At the hybrid DFT (HSE06) level, HfPtSe$_{4}$ (P2/m) shows a calculated min. direct gap of 1.212 eV.

Measurements on unstrained BaTiO3 (tetragonal, P4mm) find a smallest direct gap of 3.13 eV (single crystal, 298 K, from k^2 extrapolation, optical absorption edge). At the PBE0 level, rhombohedral BaTiO$_{3}$ ((0001) in-plane biaxial strain of +1.5%) shows a calculated min. direct gap of 5.052 eV.

According to DFT-PBE, ZrS2O6 (Pa-3) has a calculated min. direct gap of 3.457 eV.

According to DFT (LDA), alpha-LiFeO2-type LiInO$_{2}$ has a calculated min. direct gap of 2.552 eV.

Experimentally, unstrained BeO (wurtzite, P63mc) has a band gap of 10.6 eV. At the DFT (r2SCAN) level, wurtzite BeO (P6$_{3}$mc) ((0001) in-plane biaxial strain of +2.4%) shows a calculated min. direct gap of 7.680 eV.

According to DFT (LDA), BiSbS$_{2}$I$_{2}$ (Pmn2$_{1}$) (uniaxial strain ∥ [100]: +0.5%) has a calculated min. direct gap of 1.522 eV.

At the DFT-PBE level, LuGaPAs (Pmm2) shows a calculated min. direct gap of 0.749 eV.

At the DFT (LDA) level, CsBaBr$_{3}$ (Pnma) shows a calculated min. direct gap of 4.157 eV.

In experiments on LaAlO3 (R-3c), the band gap is 5.6 eV (single crystal, optical measurement). According to PBE+D4, cubic perovskite LaAlO$_{3}$ has a calculated min. direct gap of 3.643 eV.

When AlP (zincblende, F-43m) at ambient pressure is measured, the smallest direct gap is 3.62 eV (300 K, excitonic gap, photoluminescence). According to GW (G0W0@PBE), 2H-AlP (external pressure of 2 GPa) has a calculated min. direct gap of 3.388 eV.

At the PBE0 level, Sn$_{2}$GeSeTe$_{2}$ (P$\bar{3}$m1) shows a calculated min. direct gap of 0.896 eV.

Experiment gives unstrained ZnO (P63mc) a band gap of 3.2 eV (300 K). At the GW (G0W0@PBE) level, rock-salt ZnO (Fm$\bar{3}$m) ((001) in-plane biaxial strain of +4.5%, no out-of-plane cell relaxation) shows a calculated min. direct gap of 1.992 eV.

At the hybrid DFT (HSE06) level, Hg$_{7}$S$_{6}$Se (Imm2) shows a calculated min. direct gap of 0.243 eV.

According to PBE0@PBE, MgCdZn$_{2}$O$_{4}$ (P3m1) ((0001) in-plane biaxial strain of +2.25%, no out-of-plane cell relaxation) has a calculated min. direct gap of 2.191 eV.

According to hybrid DFT (HSE06), NaGaTe2 (I4/mcm) has a calculated min. direct gap of 0.973 eV.

According to HSE06@PBE, SnSi$_{2}$Ge$_{3}$ (Imm2) has a calculated min. direct gap of 1.107 eV.

According to DFT-PBEsol, KBaSnNbO$_{6}$ (F$\bar{4}$3m) has a calculated min. direct gap of 3.234 eV.

At the GW (G0W0@PBEsol) level, TiPN$_{3}$ (Amm2) shows a calculated min. direct gap of 1.775 eV.

According to LAK, La$_{5}$ScO$_{9}$ (R3) has a calculated min. direct gap of 4.394 eV.

According to HSEsol, SnSeS (P1) ((001) in-plane biaxial strain of -0.5%) has a calculated min. direct gap of 1.649 eV.

At the HSE06@PBE level, a 2D slab of WMoS$_{2}$Te$_{2}$ (biaxial strain ε$_{∥}$ = +1.2%) shows a calculated min. direct gap of 1.543 eV.

According to HSE06@PBE, K2AgGaCl6 (Fm-3m) (-1% biaxial strain in the (111) plane) has a calculated min. direct gap of 2.041 eV.

According to HSEsol, ordered Ge$_{2.5}$Si$_{0.5}$N$_{4}$ (Pm) ((100) in-plane biaxial strain of +1%) has a calculated min. direct gap of 3.873 eV.

When Al0.5In0.5N (alloy, wurtzite, P63mc) is measured, the optical gap is 2.56 eV (film, sputtered on sapphire, degenerate n-type 10^20-10^21 cm-3, Burstein-Moss shifted). At the DFT-PBEsol level, AlInN2 (P4/mmm) shows a calculated min. direct gap of 2.127 eV.